| Compound | Symmetry | System | Functional | Remark | Result | experimental value |
|---|---|---|---|---|---|---|
| hexagonal ordered InGa0.5Al0.5O3 | P-6m2 | +3% [0001] uniaxial strain, lateral dimensions fixed | MACE-MPA-0 (machine-learned potential) | - | energy relative to the unstrained structure 8.408 meV/atom; tension-positive uniaxial stress 7.447 GPa | - |
| RuNiCu2 | P4/mmm | - | PET-OMat-S (machine-learned potential) | - | c44 96.47 GPa; νH 0.356; polycrystalline longitudinal sound velocity 4.923 km s⁻¹; isotropic aggregate VS 2.327 km s⁻¹; elastic Debye temperature θD 338.3 K | - |
| ordered In0.5Ga0.5S0.5Se0.5 | - | nanosheet, biaxial in-plane strain ε = +1.5% | DFT-PBEsol | - | average nearest-neighbor distance ⟨dNN⟩ 2.508 Å; out-of-plane distance between the outermost atoms 4.963 Å; shortest Ga–neighbor distance in the first coordination shell 2.414 Å; longest Ga–neighbour distance in the first coordination sphere 2.609 Å | - |
| α-quartz SiO2 | - | +3% biaxial (11-20) strain at constant perpendicular cell length | BKS (force field) | - | energy relative to the unstrained structure 7.666 meV/atom; half-trace of the in-plane stress tensor (compression negative) 3.003 GPa | - |
| monoclinic ordered Hf0.25Ti0.75O2 | C2/m | biaxial ε∥ = +3.6%, (001) plane | GFN1-xTB (tight binding) | - | theoretical VBM–CBM gap 1.27 eV | - |
| cubic In3Lu | Pm-3m | - | DFT-PBEsol | - | lowest zone-centre optic mode frequency (negative when imaginary) 89.85 cm⁻¹ | - |
| zinc-blende CdTe | F-43m | biaxial ε∥ = +0.75%, (001) plane | PBEsol+D3 | - | theoretical lowest direct bandgap 0.713 eV | unstrained CdTe (zinc blende, F-43m): band gap = 1.5 eV |
| monoclinic ordered PbS0.5Se0.5 | P2_1/m | - | MACE-MPA-0 (machine-learned potential) | without LO-TO splitting | highest Γ-point phonon frequency 217 cm⁻¹ | - |
| K2NiF4-type VSr2O4 | - | +1.5% biaxial (110) strain at constant perpendicular cell length | SCAN | - | net magnetization 0.14 μB/atom | - |
| 3C-SiC | - | +1% biaxial (001) strain at constant perpendicular cell length | DFT-PBE | - | static dielectric constant 10.5 | unstrained SiC (3C, F-43m): static permittivity = 9.7 (300 K) |
| orthorhombic TaLuLa2O7 | Cmmm | - | DFT-PBE | doubtful: it includes the strain energy of another functional's geometry | E_f -3.25 eV atom⁻¹ | - |
| cubic HgNi3C | Pm-3m | - | DFT-PBE | - | mass density 11.02 g/cm^3; average nearest-neighbor distance ⟨dNN⟩ 2.103 Å; a 3.884 Å; average Ni-site bond length (2 nearest neighbors) 1.942 Å | - |
| GaIn3O6 | R3 | - | MS2 | doubtful | hole conductivity effective mass (directional harmonic mean) 1.674 m₀ | - |
| Hg-1223 (Cu3Ca2Ba2HgO8) | - | - | CHGNet 0.3.0 (machine-learned potential) | - | volume 15.2 Å^3/atom | - |
| tetragonal Ti2PbSrS6 | P4/mmm | - | PET-MAD-S 1.6 (machine-learned potential) | - | lowest zone-centre optic mode frequency (negative when imaginary) -116.3 cm⁻¹ | - |
| anatase HfO2 | - | - | AM05 | - | volume 14.0 Å^3/atom | HfO2 (P21/c): volume = 11.53 Å³/atom (diffraction) |
| orthorhombic Co2Ba3O5 | Immm | - | DFT-r2SCAN | - | net magnetization 0.00 μB/atom | - |
| Ta3VO10 | Pm | - | PET-MAD-S 1.6 (machine-learned potential) | without LO-TO splitting | highest Γ-point phonon frequency 980 cm⁻¹ | - |
| Zn2HfSiO6 | P21/c | - | DFT-r2SCAN | doubtful | hole conductivity effective mass (directional harmonic mean) 1.740 m₀ | - |
| rhombohedral GaSbSe3 | R3m | pressurized to 8 GPa | DFT-r2SCAN | - | a 3.715 Å; unit-cell parameter c 26.25 Å; mass density 6.801 g/cm^3; average nearest-neighbor distance ⟨dNN⟩ 2.644 Å; average Ga-site bond length (6 nearest neighbors) 2.691 Å | - |
| hexagonal close-packed Zn | - | - | DFT (LDA) | - | mean density of states in a window of roughly ±0.2 eV centred on EF 0.196 states/eV per atom; mean magnitude of the group velocity on the Fermi surface 14.56 10⁵ m/s | - |
| cubic ScYO3 | Pm-3m | - | DFT-r2SCAN | - | E_f -3.40 eV atom⁻¹ | - |
| MgCdHgS3 | P3m1 | - | DFT-PBEsol | doubtful | mean high-frequency relative permittivity 6.939; directionally averaged long-wavelength refractive index 2.634 | - |
| α-GeTe | - | +3% biaxial (0001) strain at constant perpendicular cell length | WC | without LO-TO splitting | highest Γ-point phonon frequency 110 cm⁻¹ | unstrained GeTe (rhombohedral, R3m): highest zone-centre phonon = 122 cm⁻¹ (A1 mode, Raman) |